Calculated properties

| Crystal | Symmetry | Case | Theory | Remark | Result | measured |
|---|---|---|---|---|---|---|
| NaCo(CO3)2 | R-3 | compare: mixture | RPBE | - | volume calculated with the RPBE functional 10.69 Å³/atom; formation energy computed using the RPBE functional -1.241 eV atom⁻¹ | - |
| orthorhombic YLa3I2O12Cl2 | #18 | compare: mixture | RPBE | - | volume calculated with the RPBE functional 16.76 Å³/atom; formation energy computed using the RPBE functional -1.778 eV atom⁻¹ | - |
| rhombohedral Mg2LiNaCl6 | #146 | compare: mixture | RPBE | - | volume calculated with the RPBE functional 23.12 Å³/atom; formation energy computed using the RPBE functional -1.765 eV atom⁻¹ | - |
| orthorhombic Ga2Zr | #65 | compare: structure | RPBE | - | volume calculated with the RPBE functional 18.50 Å³/atom; formation energy computed using the RPBE functional -0.543 eV atom⁻¹ | volume 17.69 Å³/atom (diffraction) |
| orthorhombic dilithium phosphate | #31 | compare: mixture | RPBE | - | volume calculated with the RPBE functional 11.41 Å³/atom; formation energy computed using the RPBE functional -1.970 eV atom⁻¹ | - |
| tetragonal indium monobismuthide | #129 | compare: structure | RPBE | - | volume calculated with the RPBE functional 32.60 Å³/atom; formation energy computed using the RPBE functional 0.002 eV atom⁻¹ | volume 29.88 Å³/atom (diffraction) |
| monoclinic CrCo2O6 | #12 | compare: mixture | RPBE | - | volume calculated with the RPBE functional 9.83 Å³/atom; formation energy computed using the RPBE functional -1.090 eV atom⁻¹; largest magnetic moment on any atom in GGA-RPBE 1.49 Bohr magnetons | - |
| monoclinic AlLiS4 | #14 | compare: mixture | RPBE | - | volume calculated with the RPBE functional 17.86 Å³/atom; formation energy computed using the RPBE functional -0.638 eV atom⁻¹ | - |
| TiGe2 | Cmcm | compare: mixture | RPBE | - | volume calculated with the RPBE functional 16.80 Å³/atom; formation energy computed using the RPBE functional -0.368 eV atom⁻¹ | TiGe2 (Fddd): volume 15.97 Å³/atom (diffraction) |
| orthorhombic molybdenum boron carbide | #63 | compare: mixture | RPBE | - | volume calculated with the RPBE functional 10.55 Å³/atom; formation energy computed using the RPBE functional -0.245 eV atom⁻¹ | - |
| cubic RuZrSb | #216 | compare: mixture | RPBE | - | volume calculated with the RPBE functional 21.64 Å³/atom; formation energy computed using the RPBE functional -0.549 eV atom⁻¹ | - |
| LiPdH | P4/mmm | compare: mixture | RPBE | - | volume calculated with the RPBE functional 10.69 Å³/atom; formation energy computed using the RPBE functional -0.360 eV atom⁻¹ | - |
| rock-salt hafnium(III) nitride | - | compare: structure | RPBE | - | volume calculated with the RPBE functional 11.96 Å³/atom; formation energy computed using the RPBE functional -1.464 eV atom⁻¹ | volume 11.53 Å³/atom (diffraction), formation enthalpy -369.4 kJ/mol (NaCl type) |
| tetragonal Al4Sr | #139 | compare: elements | RPBE | - | volume calculated with the RPBE functional 23.02 Å³/atom; formation energy computed using the RPBE functional -0.215 eV atom⁻¹ | - |
| tetragonal Be2NbB2 | #139 | compare: mixture | RPBE | - | volume calculated with the RPBE functional 8.85 Å³/atom; formation energy computed using the RPBE functional -0.429 eV atom⁻¹ | - |
| PbP2O7 | P212121 | compare: mixture | RPBE | - | volume calculated with the RPBE functional 15.35 Å³/atom; formation energy computed using the RPBE functional -1.566 eV atom⁻¹ | - |
| BaAl2 | Fd-3m | compare: elements | RPBE | - | volume calculated with the RPBE functional 26.49 Å³/atom; formation energy computed using the RPBE functional -0.187 eV atom⁻¹ | - |
| trigonal NiSi4 | #164 | compare: mixture | RPBE | - | volume calculated with the RPBE functional 17.79 Å³/atom; formation energy computed using the RPBE functional -0.083 eV atom⁻¹ | - |
| cubic BiPd2Y | #225 | compare: mixture | RPBE | - | volume calculated with the RPBE functional 21.59 Å³/atom; formation energy computed using the RPBE functional -0.727 eV atom⁻¹ | - |
| rhombohedral InCdNi3S2 | #166 | compare: mixture | RPBE | - | volume calculated with the RPBE functional 17.38 Å³/atom; formation energy computed using the RPBE functional -0.339 eV atom⁻¹ | - |
| rhombohedral BiDy3Ge3S12 | #161 | compare: mixture | RPBE | 4f levels left out | volume calculated with the RPBE functional 23.51 Å³/atom; formation energy computed using the RPBE functional -0.912 eV atom⁻¹ | - |
| tetragonal Be12Pd | #139 | compare: mixture | RPBE | - | volume calculated with the RPBE functional 8.73 Å³/atom; formation energy computed using the RPBE functional -0.061 eV atom⁻¹ | - |
| tetragonal Pt2PdMg2Na | #123 | compare: mixture | RPBE | - | volume calculated with the RPBE functional 17.51 Å³/atom; formation energy computed using the RPBE functional -0.560 eV atom⁻¹ | - |
| Mo5NiGe2 | I4/mcm | compare: mixture | RPBE | - | volume calculated with the RPBE functional 15.00 Å³/atom; formation energy computed using the RPBE functional -0.076 eV atom⁻¹ | - |